Task: estimate the hybrid DFT (HSE06) result for Ga4As3P (P-43m).
Answer: calculated least direct gap 1.76 eV
Measurements on Ga4As3P (alloy, F-43m) find a band gap of 1.72 eV (film, photoluminescence).